Simulation summary

| formula | symmetry | system | functional | calculated bandgap energy [eV] | measured |
|---|---|---|---|---|---|
| Co3Ni | P-6m2, No. 187 | - | DFT-PBEsol | 0.00 | - |
| cubic Na3Sb | - | - | vdW-DF-cx | 0.49 | Na3Sb (hexagonal, Na3As type, P63/mmc): band gap 1.1 eV (n-type) |
| B2 RuAl | Pm-3m | +1% biaxial strain in the (110) plane, other dimensions held | rSCAN | 0.00 | unstrained RuAl (Pm-3m): band gap 0 eV (metallic, no gap) |
| NiZrO3 | R-3, No. 148 | +1.5% (10-10) biaxial strain | PBEsol+DMFT | 4.41 | - |
| La6As2PSb3 | C2/m, No. 12 | - | HSE12 | 0.00 | - |
| K2FBr | R-3m, No. 166 | - | DFT-HSE06 | 5.31 | - |
| Li3BrCl2 | Imm2, No. 44 | - | GW (G₀W₀@PBEsol) | 7.64 | - |
| YPO2F2 | P-4m2 | - | DFT-r2SCAN | 0.00 | - |
| AuNCO | R-3, No. 148 | external pressure of 4 GPa | DD-r2SCANH+SOC | 3.36 | - |
| ZrAuIn | F-43m | -1.5% biaxial strain in the (111) plane | LDA (VWN) | 0.43 | - |
| Ti3InC2 MAX phase | - | - | DFT-PBEsol | 0.00 | - |
| Na2Ti2O5 | C2/m | - | DFT-HSE06 | 4.87 | - |
| BiTaSe4 | I41/a | - | DFT-r2SCAN | 0.73 | - |
| tetragonal ZrO2 | - | under uniaxial strain of -1% in the [001] direction | DFT-r2SCAN | 4.50 | unstrained ZrO2 (tetragonal, P42/nmc): band gap 5.8 eV |
| Cu2ZnI2Cl2 | Cmm2, No. 35 | - | DFT-HSE06 | 3.01 | - |
| Ruddlesden-Popper Ba2SnO4 | I4/mmm | +4.5% uniaxial strain along [100] | PBEsol+D3(BJ) | 2.56 | - |
| AgCd2AlTe4 | I-42m, No. 121 | +3% equibiaxial strain in (001), other strain components zero | DFT-HSE06 | 1.54 | - |
| Ca4AsSeSCl | I-4m2, No. 119 | under uniaxial strain of -0.5% in the [100] direction | DFT-HSE06 | 2.25 | - |
| PdGeSe4 | P2/m, No. 10 | - | MS-PBEl | 0.00 | - |
| BiAlO3 | P4mm, No. 99 | external pressure of 20 GPa | DFT-PBEsol | 1.90 | - |
| LaYO4 | P1, No. 1 | - | PBEsol0 | 5.07 | - |
| GaAl2P2Sb | P3m1, No. 156 | - | SCAN | 0.40 | - |
| SrLa3Zn2 | P4/mmm, No. 123 | - | HSE03+SOC | 0.00 | - |
| wurtzite AlP | - | external pressure of 3 GPa | DFT-PBEsol | 1.78 | AlP (F-43m) at ambient pressure: band gap 2.45 eV (300 K) |
| NiCuSb2 | P-3m1, No. 164 | - | DFT-HSE06 | 0.00 | - |
| MgSi2 | R-3m | - | r2SCAN+rVV10 | 0.00 | - |
| ZrTaWMo | Pm, No. 6 | - | TM | 0.00 | - |
| Ni7Al | I4/mmm, No. 139 | +0.75% (100) biaxial strain | DFT-PBEsol | 0.00 | - |
| Nb2MoAu | Fm-3m, No. 225 | - | BEEF-vdW | 0.00 | - |
| Ga4TeSeS2 | Cm, No. 8 | +2% equibiaxial strain in (100), other strain components zero | HSE06+D3(BJ) | 1.32 | - |
| HfPdAgIn | F-43m | - | DFT-HSE06 | 0.00 | - |
| Hf4Fe | I4/m, No. 87 | external pressure of 6 GPa | LDA (VWN) | 0.00 | - |